DFT results

ZrGeO₄ (#14) by PBEsol → volume 11.0 Å³/atom; vs measured: ZrGeO4 (I41/a): volume = 10.41 Å³/atom (diffraction)
Rb₃Te₂Se (#143) by HSE06 → volume 45.8 Å³/atom
Ag₂Ta₂Se₅S (#8) by PBEsol → volume 20.2 Å³/atom
W₂Mo₈AlNi (#2) by EAM (force field) → volume 15.6 Å³/atom
MnFe₂Ni (#156) by MACE-MPA-0 (machine-learned potential) → volume 11.1 Å³/atom
NbW₃ (#225) by r2SCAN → volume 16.3 Å³/atom
CoGe (R-3m) by r2SCAN → volume 12.1 Å³/atom
ZrMoWO₈ (#9) by r2SCAN → volume 13.1 Å³/atom
InSb₂Se (#2) by r2SCAN → volume 34.7 Å³/atom
GdP5 (P21/m) by PBEsol → volume 19.6 Å³/atom; vs measured: volume = 20.33 Å³/atom (diffraction)
BaNiF4 (Cmc21) by PBEsol → volume 14.4 Å³/atom; vs measured: volume = 14.59 Å³/atom (296 K, diffraction)
Zr₄Pt₄SiGe₃ (#6) by PET-OMat-S (machine-learned potential) → volume 17.2 Å³/atom
MgZr₂Mo (#123) by r2SCAN → volume 20.6 Å³/atom
Ag₂C₂N₂TeS (#31) by PBEsol → volume 22.7 Å³/atom
SrHfB2C2 (P-3m1) by PET-MAD-S 1.6 (machine-learned potential) → volume 10.4 Å³/atom
Ru₄IrPtNi₂Al₈ (#42) by PET-OMat-S (machine-learned potential) → volume 13.3 Å³/atom
MgSn₂ (#12) by PET-OMAD-S (machine-learned potential) (remark: doubtful: it relaxed to a cell whose proportions differ from the given one's by over 8%) → volume 24.3 Å³/atom
Nb4Mo8IrRh3 (Cm) by PET-MAD-S 1.6 (machine-learned potential) → volume 15.8 Å³/atom
HfVSi (#69) by PBEsol (remark: doubtful: it relaxed to a cell whose proportions differ from the given one's by over 8%) → volume 15.6 Å³/atom
Y₆LaSbO₁₂ (#148) by r2SCAN → volume 15.5 Å³/atom
BaZrPd2Sb2 (P-3m1) by LDA → volume 23.6 Å³/atom
In₄GaP₄As (#44) by HSE06 → volume 25.1 Å³/atom
tetragonal SiS₂ (#122) by revTPSS → volume 22.3 Å³/atom; vs measured: volume = 21.34 Å³/atom (diffraction)
Ti₃Fe₅RuGe₃ (#44) by HSE06 → volume 12.0 Å³/atom